r²SCAN+rVV10 run on Sr₂CuGeSi₂ [Pmm2, orthorhombic] finished: bulk elastic modulus = 65 GPa
r2SCAN run on VFe14Al [Cmmm] finished: bulk elastic modulus = 159 GPa
PBEsol run on Ti₃NbIn₂N₂ [P3m1, trigonal] finished: bulk elastic modulus = 155 GPa
r²SCAN+U run on Rb₂MnO₄ [Pnma, orthorhombic] finished: bulk elastic modulus = 29 GPa
r²SCAN+rVV10 run on Hg₂CdZnS₄ [I4̄2m, tetragonal] finished: bulk elastic modulus = 67 GPa
r2SCAN run on Hf2CN [P4/mmm] finished: bulk elastic modulus = 266 GPa
r2SCAN run on La₃Ni₂B₂N₃ [I4/mmm, tetragonal] finished: bulk elastic modulus = 153 GPa
r2SCAN run on HfTa₄Re₅ [P4/mmm, tetragonal] finished: bulk elastic modulus = 278 GPa
r²SCAN+rVV10 run on InSiSe3 [R-3] finished: bulk elastic modulus = 33 GPa
r²SCAN+rVV10 run on eta-MgZn₂ [P6₃/mmc, hexagonal] finished: bulk elastic modulus = 78 GPa [lab value: bulk modulus = 60.2 GPa (single crystal, Hill average of measured single-crystal elastic constants)]
r2SCAN run on Sc₃Cu₄Si₄ [Immm, orthorhombic] finished: bulk elastic modulus = 128 GPa
r²SCAN+U run on ZnMnTi2O6 [R3] finished: bulk elastic modulus = 184 GPa